With PET-MAD-S 1.6 (machine-learned potential), we obtain for Rb2O (rubidium oxide) (space group P42/mnm) a softest optical mode frequency at q = 0 (negative if unstable) of -38.78 1/cm.

With MACE-MPA-0 (machine-learned potential), we obtain for TiNbRu3Ag (space group Amm2) a bulk elastic modulus of 210 GPa.

With DFT-PBEsol, we obtain for Ta4W3Al (space group Pmmm) an average volume per atom of 16.5 Å³ per atom.

Calculations on Li3NbSe2Te2 (space group Cmm2) with SevenNet-0 (machine-learned potential) yield a formation energy per atom of -0.83 eV atom⁻¹.

With SCAN0, we obtain for WZ indium arsenide a calculated VBM–CBM gap of 1.31 eV. Experimentally, InAs (wurtzite, P63mc) has a band gap of 0.44 eV (nanostructure, 300 K, polarized photocurrent spectroscopy).

Calculations on Ni3Ag (space group Pm-3m) with TPSS yield a net magnetic moment μ of 0.38 μB/atom.

With DFT (LDA), we obtain for VCrB2 (space group Amm2) an average volume per atom of 8.3 Å³ per atom.

With MACE-MPA-0 (machine-learned potential), we obtain for Zn3Ge3P3Sb2As (space group Cm) a formation energy per atom of -0.13 eV atom⁻¹.

With PET-MAD-S 1.6 (machine-learned potential), we obtain for Al8Ga (space group I4/mmm) a stiffness matrix element C44 of 29.38 GPa, a Poisson's ratio (Hill) of 0.352, a polycrystalline P-wave velocity of 5.828 km s⁻¹, a v_t (polycrystal) of 2.783 km s⁻¹ and a Debye temperature derived from elastic moduli of 369.7 K.

With DFT (r2SCAN), we obtain for wurtzite-derived Mg2PN3 (+0.5% uniaxial strain along [001]) an average volume per atom of 10.8 Å³ per atom. Measurements on unstrained Mg2PN3 (Cmc21) find a volume of 10.87 Å³/atom (diffraction).

Calculations on Na3Ta2NbO9 (space group Cmmm) with SevenNet-l3i5 (machine-learned potential) yield a bulk elastic modulus of 189 GPa.

Calculations on Ni3Al2Bi (space group P-6m2) with hybrid DFT (HSE06) (remark: without LO-TO splitting) yield a highest optical phonon frequency at Γ of 315 1/cm.

With PET-OMat-S (machine-learned potential), we obtain for rutile-type zirconia (space group P42/mnm) (at 6 GPa) (remark: without LO-TO splitting) a highest optical phonon frequency at Γ of 780 1/cm. In the lab, ZrO2 (monoclinic, P21/c) at ambient pressure shows a highest zone-centre phonon of 757 cm⁻¹ (highest Raman-active mode, Raman spectroscopy).

With DFT (r2SCAN), we obtain for Cs2AgCl (space group R3m) a softest optical mode frequency at q = 0 (negative if unstable) of 42.21 1/cm.

With hybrid DFT (HSE06), we obtain for MgMnNi4Au2N2 (space group I4/mmm) (remark: not the ground state; doubtful) a v_t (polycrystal) of 2.652 km s⁻¹ and a Debye temperature derived from elastic moduli of 384.3 K.

Calculations on Be3CdTe4 (space group P-43m) with GFN1-xTB (tight binding) yield an average volume per atom of 24.0 Å³ per atom.

Calculations on Sr2Pd3Ge (space group R-3m) with HSEsol yield a stiffness matrix element C33 of 159.7 GPa, a stiffness matrix element C44 of 11.83 GPa, a Poisson's ratio (Hill) of 0.367, a polycrystalline P-wave velocity of 3.916 km s⁻¹, a v_t (polycrystal) of 1.794 km s⁻¹ and a Debye temperature derived from elastic moduli of 222.7 K.

With hybrid DFT (HSE06), we obtain for AgNbMoAl (space group P4mm) an average volume per atom of 16.9 Å³ per atom.

With HSEsol+SOC, we obtain for AsTe2 (space group P-3m1) an average volume per atom of 26.7 Å³ per atom.

Calculations on Sc3Ag2Zn3 (space group P-62m) with DFT-PBEsol yield an average volume per atom of 18.5 Å³ per atom.

With DFT (LDA), we obtain for AlB2N3 (space group Cm) (at 7.5 GPa) a calculated VBM–CBM gap of 2.57 eV.

Calculations on ZnTi2Mo (space group P4/mmm) with DFT (LDA) yield a formation energy per atom of -0.23 eV atom⁻¹.

Calculations on MoWC2 (space group P-1) with PET-OMat-S (machine-learned potential) yield an average volume per atom of 11.4 Å³ per atom.

With DFT-PBEsol, we obtain for ordered AlP0.5As0.25Sb0.25 (space group Amm2) (+0.75% biaxial strain in the (001) plane) a strain energy per atom of 0.850 meV per atom and an avg. in-plane stress (+ = tension) of 0.793 GPa.

Calculations on Sr3STe2 (space group P-3m1) with DFT-PBEsol yield a hole eff. mass (directional harmonic avg.) of 0.380 mₑ, a G_Hill of 25.06 GPa, a VRH Young's modulus of 62.35 GPa, a stiffness matrix element C11 of 70.91 GPa and a stiffness matrix element C12 of 21.85 GPa.

With DFT (LDA), we obtain for TaSi5C6 (space group P3m1) an average volume per atom of 10.8 Å³ per atom.

With DD-r2SCANH, we obtain for La3YO6 (space group P3m1) a calculated min. direct gap of 6.358 eV.

With PET-OMAD-S (machine-learned potential), we obtain for ordered Hg0.8Zn0.2Se0.2Te0.8 (space group R3m) a G_Hill of 12.80 GPa, a VRH Young's modulus of 34.95 GPa, a stiffness matrix element C11 of 63.57 GPa, a stiffness matrix element C12 of 33.15 GPa, a stiffness matrix element C13 of 30.39 GPa and a stiffness matrix element C33 of 73.19 GPa.

Calculations on CdAlSbSe (space group R3m) with DFT (r2SCAN) yield a hole eff. mass (directional harmonic avg.) of 0.212 mₑ.

Calculations on MgHg5Se4Te2 (space group P3m1) (on the lattice of MgCd5Se4Te2) with SCAN0 yield a calculated VBM–CBM gap of 0.58 eV.

Calculations on Na2Pb2Se3 (space group C2/m) with DFT-PBEsol yield a calculated VBM–CBM gap of 1.13 eV.

With Hartree-Fock, we obtain for KSe (space group P63/mmc) a calculated min. direct gap of 7.702 eV.